First-principles data

LDA gives beta-PbO [Pbcm] (+1% biaxial strain in the (100) plane, other dimensions held) a calculated lowest direct band-gap energy E$_{dir}$ of 2.221 eV. When unstrained PbO (P4/nmm) is measured, the smallest direct gap is 2.84 eV (300 K, optical absorption).

HSE06 gives GaAl3As2PSb [Pm] (+1% biaxial strain in the (001) plane, other dimensions held) a calculated lowest direct band-gap energy E$_{dir}$ of 0.909 eV, a strain energy of 2.564 meV per atom and an average in-plane stress (tensile positive) of 1.688 GPa.

HSE06 predicts that rhombohedral InSbO$_3$ [R3m, #160] has a calculated lowest direct band-gap energy E$_{dir}$ of 4.936 eV.

mBJ gives rhombohedral KRhSe$_2$ [R$\bar{3}$m, #166] a calculated lowest direct band-gap energy E$_{dir}$ of 1.687 eV.

vdW-DF-cx gives trigonal GaAl$_2$N$_3$ [P3m1, #156] ((0001) in-plane biaxial strain of +1%) a calculated lowest direct band-gap energy E$_{dir}$ of 3.061 eV. Experimentally, GaAl2N3 (alloy, P63mc) has a band gap of 4.87 eV (film, optical transmittance and reflectance).

HSE06 predicts that rhombohedral BeCd$_4$Se$_5$ [R3m, #160] has a calculated lowest direct band-gap energy E$_{dir}$ of 1.724 eV.

HSE06 gives orthorhombic ZnGaNO [Pmc2$_1$, #26] a calculated lowest direct band-gap energy E$_{dir}$ of 2.645 eV.

HISS predicts that monoclinic HfZrS$_2$Te$_2$ [Cm, #8] ((100) in-plane biaxial strain of +2%) has a calculated lowest direct band-gap energy E$_{dir}$ of 1.233 eV.

HSE06 predicts that orthorhombic Mg$_2$ZnO$_3$ [Immm, #71] (+1.2% [010]/[100] shear strain) has a calculated lowest direct band-gap energy E$_{dir}$ of 5.317 eV.

HSE06+D3(BJ) gives trigonal WMo$_2$S$_5$Te [P3m1, #156] a calculated lowest direct band-gap energy E$_{dir}$ of 1.370 eV and a harmonic average of the effective mass of holes over crystal directions of 0.790 m_0.

DD-r2SCANH predicts that α-As2Te3 [C2/m] (-2% biaxial strain in the (001) plane) has a calculated lowest direct band-gap energy E$_{dir}$ of 0.727 eV. When unstrained As2Te3 (C2/m) is measured, the band gap is 1.0 eV (298 K).

LMBJ predicts that MgGeO3 [P21/m] (+1.2% biaxial strain in the (001) plane) has a calculated lowest direct band-gap energy E$_{dir}$ of 5.867 eV. When unstrained MgGeO3 (Pbca) is measured, the optical gap is 5.68 eV (polycrystal, 295 K, diffuse reflectance).

rVV10 predicts that orthorhombic RbH$_2$I [Pmmn, #59] has a calculated lowest direct band-gap energy E$_{dir}$ of 4.287 eV.

EV93 predicts that monoclinic Cs$_2$SnCd$_2$Te$_4$ [C2/m, #12] (keeping the Rb$_2$SnCd$_2$Te$_4$ lattice) has a calculated lowest direct band-gap energy E$_{dir}$ of 1.340 eV.

AM05 gives monoclinic SrH$_2$SnO$_2$BrCl [Cm, #8] a calculated lowest direct band-gap energy E$_{dir}$ of 2.781 eV.

DD-r2SCANH predicts that orthorhombic zinc metavanadate [Amm2, #38] (under biaxial strain of +2% in the (001) plane, other dimensions fixed) has a calculated lowest direct band-gap energy E$_{dir}$ of 4.657 eV. Experiment gives unstrained ZnV2O6 (C2/m) a smallest direct gap of 2.6 eV (powder, diffuse reflectance).

HSE06 gives rhombohedral RbScS$_2$ [R$\bar{3}$m, #166] (keeping the RbYS$_2$ lattice) a calculated lowest direct band-gap energy E$_{dir}$ of 3.569 eV.

evGW0@r2SCAN predicts that orthorhombic Sr$_2$ZnO$_3$ [Immm, #71] has a calculated lowest direct band-gap energy E$_{dir}$ of 4.221 eV.

HISS predicts that rhombohedral SnPb$_3$Se$_2$Te$_2$ [R3m, #160] has a calculated lowest direct band-gap energy E$_{dir}$ of 0.784 eV.

rVV10 gives RbTaSCl4 [C2] a calculated lowest direct band-gap energy E$_{dir}$ of 2.428 eV.

M06-HF predicts that monoclinic Li$_2$ScRhO$_4$ [P2/m, #10] has a calculated lowest direct band-gap energy E$_{dir}$ of 11.72 eV.

HSE06 predicts that monoclinic MgNa$_2$SnSSe$_3$ [Cm, #8] has a calculated lowest direct band-gap energy E$_{dir}$ of 2.182 eV.

HSE12 predicts that Sb2S2Se [R-3m] has a calculated lowest direct band-gap energy E$_{dir}$ of 1.029 eV. In experiments on Sb2S2Se (alloy, Pnma), the band gap is 1.42 eV (film, optical transmission).

rev-vdW-DF2 gives monoclinic InAl$_4$As$_2$Sb$_3$ [Cm, #8] (+2% uniaxial strain parallel to [010]) a calculated lowest direct band-gap energy E$_{dir}$ of 0.838 eV.

DD-r2SCANH predicts that rhombohedral Mg$_2$Ga$_3$AlO$_8$ [R3m, #160] ((0001) in-plane biaxial strain of -2.25%) has a calculated lowest direct band-gap energy E$_{dir}$ of 6.838 eV.

r2SCAN gives cubic K$_2$PbZnF$_6$ [Fm$\bar{3}$m, #225] a calculated lowest direct band-gap energy E$_{dir}$ of 5.128 eV.

HISS gives cubic PbTiF$_6$ [Fm$\bar{3}$m, #225] (+3% uniaxial strain parallel to [001]) a calculated lowest direct band-gap energy E$_{dir}$ of 6.171 eV.

HSE06 predicts that tetragonal Ga$_3$P$_2$Sb [I$\bar{4}$m2, #119] (at 1.5 GPa) has a calculated lowest direct band-gap energy E$_{dir}$ of 1.328 eV. As measured, Ga3P2Sb (alloy, F-43m) has a band gap of 1.7 eV (film, spectroscopic ellipsometry).

HSE06 predicts that monoclinic YSc$_2$In$_3$S$_6$ [C2/m, #12] has a calculated lowest direct band-gap energy E$_{dir}$ of 1.716 eV.

r2SCAN0 gives monoclinic FrCs$_2$I$_2$Br [Cm, #8] a calculated lowest direct band-gap energy E$_{dir}$ of 5.673 eV.

mBEEF gives rhombohedral Ca$_2$LaNbO$_6$ [R$\bar{3}$, #148] a calculated lowest direct band-gap energy E$_{dir}$ of 4.196 eV.

HSEsol predicts that rhombohedral Mg$_3$ZnSe$_4$ [R$\bar{3}$m, #166] has a calculated lowest direct band-gap energy E$_{dir}$ of 2.139 eV.